Simulation summary

T2-MgAl2C2 by DFT (r2SCAN) -> optical dielectric constant calculated with r2SCAN 7.27
Ba3Ti2GeO9 (Cm, No. 8) by DFT (r2SCAN) -> optical dielectric constant calculated with r2SCAN 5.32
RbBe2(BO3)F2 (R32) by DFT (r2SCAN) -> optical dielectric constant calculated with r2SCAN 2.16
barium monoxide (Cmcm, No. 63) by DFT (r2SCAN) -> optical dielectric constant calculated with r2SCAN 3.75; vs measured: BaO (rock-salt, Fm-3m): electronic permittivity = 3.8
Ba4BN3H2 (R-3m) by DFT (r2SCAN) -> optical dielectric constant calculated with r2SCAN 4.64
LuAlB2O6 (C2/c, No. 15) by DFT (r2SCAN) -> optical dielectric constant calculated with r2SCAN 3.38
Hg4B6O13 (I-43m, No. 217) by DFT (r2SCAN) -> optical dielectric constant calculated with r2SCAN 4.02
caesium dichlorobromide (Pnma, No. 62) by DFT (r2SCAN) -> optical dielectric constant calculated with r2SCAN 3.10
CsMgSb (P63/mmc, No. 194) by DFT (r2SCAN) -> optical dielectric constant calculated with r2SCAN 6.55
Pb3IBrF4 (I4mm) by DFT (r2SCAN) -> optical dielectric constant calculated with r2SCAN 4.71
lead diiodide (Pnnm, No. 58) by DFT (r2SCAN) -> optical dielectric constant calculated with r2SCAN 6.00; vs measured: PbI2 (P-3m1): electronic permittivity = 7.2 (single crystal, in the basal plane, 300 K, spectroscopic ellipsometry)
CsHICl (Pbcm, No. 57) by DFT (r2SCAN) -> optical dielectric constant calculated with r2SCAN 2.83